We ran r2SCAN meta-GGA on Hf3Ti3Ru4Ir2 in P4/mmm and found that its density of electronic states g(E) within roughly 0.4 eV on either side of the Fermi level is 0.672 states/eV per atom.
We ran r2SCAN meta-GGA on Co3 Fe2 Ga1 in P-3m1, no. 164 and found that its density of electronic states g(E) within roughly 0.4 eV on either side of the Fermi level is 0.273 states/eV per atom, its DOS spin polarization near E_F is 14.93 % and its largest local magnetic moment (spin contribution) is 2.977 Bohr magnetons.
When InSn2Sb3 in Cm is calculated with HSE06 hybrid DFT, the density of electronic states g(E) within roughly 0.4 eV on either side of the Fermi level is 0.274 states/eV per atom.
When Mo2 Se8 Ta1 W1 in P-6m2, no. 187 ((0001)-plane biaxial strain: -1.5%) is calculated with r2SCAN meta-GGA, the density of electronic states g(E) within roughly 0.4 eV on either side of the Fermi level is 0.214 states/eV per atom.
When Ca4 Ge4 Mg1 Zn3 in Imm2, no. 44 is calculated with r2SCAN meta-GGA, the density of electronic states g(E) within roughly 0.4 eV on either side of the Fermi level is 0.127 states/eV per atom.
When B1 Co2 in Fddd, no. 70 (ferromagnetic order) is calculated with vdW-DF2, the density of electronic states g(E) within roughly 0.4 eV on either side of the Fermi level is 1.062 states/eV per atom, the DOS spin polarization near E_F is -40.57 % and the largest local magnetic moment (spin contribution) is 0.977 Bohr magnetons. Experiment gives B1 Co2 (I4/mcm) an ordered moment of 0.764 μB (for Co, saturation magnetization).
When Ir6 Nb4 Ta3 in R-3m, no. 166 is calculated with optB86b-vdW, the density of electronic states g(E) within roughly 0.4 eV on either side of the Fermi level is 0.838 states/eV per atom.
We ran DFT (PBEsol) on Hf1 N4 V1 Zr2 in C2, no. 5 (without spin polarization) and found that its density of electronic states g(E) within roughly 0.4 eV on either side of the Fermi level is 0.483 states/eV per atom and its energy relative to the ferromagnetically initialized configuration is 19.22 meV per V atom.
We ran vdW-DF2 on Hf2 Ir1 O8 Ti1 in C2/m, no. 12 ((001)-plane biaxial strain: -3%) and found that its density of electronic states g(E) within roughly 0.4 eV on either side of the Fermi level is 0.355 states/eV per atom, its DOS spin polarization near E_F is -38.19 % and its largest local magnetic moment (spin contribution) is 0.597 Bohr magnetons.
When Cu1 Os2 Rh5 in I4/mmm, no. 139 is calculated with DFT-LDA, the density of electronic states g(E) within roughly 0.4 eV on either side of the Fermi level is 1.290 states/eV per atom.
We ran optPBE-vdW on Mo2 Te8 Ti1 W1 in Imm2, no. 44 (-2.4% axial strain in the [010] direction) and found that its density of electronic states g(E) within roughly 0.4 eV on either side of the Fermi level is 0.412 states/eV per atom.
We ran r2SCAN meta-GGA on Al1 N2 Ta2 W1 in P21/m, no. 11 and found that its density of electronic states g(E) within roughly 0.4 eV on either side of the Fermi level is 0.375 states/eV per atom.
When Mo3 S2 Te6 Zr1 in P3m1, no. 156 is calculated with MS-PBEl, the density of electronic states g(E) within roughly 0.4 eV on either side of the Fermi level is 0.361 states/eV per atom.
When Al1 C3 Cr2 Hf2 in P63/mmc, no. 194 is calculated with r2SCAN meta-GGA, the density of electronic states g(E) within roughly 0.4 eV on either side of the Fermi level is 0.297 states/eV per atom, the DOS spin polarization near E_F is 32.78 % and the largest local magnetic moment (spin contribution) is 2.242 Bohr magnetons.
We ran optPBE-vdW on Mo2 Ni1 Pt1 Si2 in F-43m, no. 216 and found that its density of electronic states g(E) within roughly 0.4 eV on either side of the Fermi level is 1.039 states/eV per atom, its DOS spin polarization near E_F is 9.53 % and its largest local magnetic moment (spin contribution) is 0.874 Bohr magnetons.
When paramontroseite VO2 (+2% axial strain in the [001] direction) is calculated with DFT-LDA, the density of electronic states g(E) within roughly 0.4 eV on either side of the Fermi level is 0.607 states/eV per atom, the DOS spin polarization near E_F is 65.86 % and the largest local magnetic moment (spin contribution) is 0.980 Bohr magnetons.
We ran MS-B86bl on TiV3Mn4 in Fmmm and found that its density of electronic states g(E) within roughly 0.4 eV on either side of the Fermi level is 0.491 states/eV per atom, its DOS spin polarization near E_F is -23.84 % and its largest local magnetic moment (spin contribution) is 0.379 Bohr magnetons.
When Ni12 Si7 Zr2 in P-3, no. 147 ((11-20)-plane biaxial strain: -1.2%) is calculated with HSE06 hybrid DFT, the density of electronic states g(E) within roughly 0.4 eV on either side of the Fermi level is 0.335 states/eV per atom, the energy relative to the unstrained structure is 3.091 meV atom⁻¹ and the mean biaxial stress (tension positive) is -3.565 GPa.
When As3 In8 Sb5 in C222, no. 21 is calculated with HSE06 hybrid DFT, the density of electronic states g(E) within roughly 0.4 eV on either side of the Fermi level is 0.355 states/eV per atom.
We ran DFT-LDA on Br6 Ir1 Zn1 in R-3, no. 148 and found that its density of electronic states g(E) within roughly 0.4 eV on either side of the Fermi level is 0.553 states/eV per atom.
We ran optB88-vdW on Mo1 Re1 Se8 W2 in Imm2, no. 44 ((010)-plane biaxial strain: +2%) and found that its density of electronic states g(E) within roughly 0.4 eV on either side of the Fermi level is 0.275 states/eV per atom.
When Al4 Hf4 Ir4 Mn2 Ni1 Pt1 in I-42m, no. 121 is calculated with HSE06 hybrid DFT, the density of electronic states g(E) within roughly 0.4 eV on either side of the Fermi level is 0.222 states/eV per atom.
We ran optPBE-vdW on Ir4Rh4Zn4Al3Ga in P-42m (remark: doubtful) and found that its density of electronic states g(E) within roughly 0.4 eV on either side of the Fermi level is 0.310 states/eV per atom.
We ran DFT (PBEsol) on Cd2SnSTeSe in Cmcm (on the lattice of Pb2SnSTeSe) and found that its density of electronic states g(E) within roughly 0.4 eV on either side of the Fermi level is 0.254 states/eV per atom.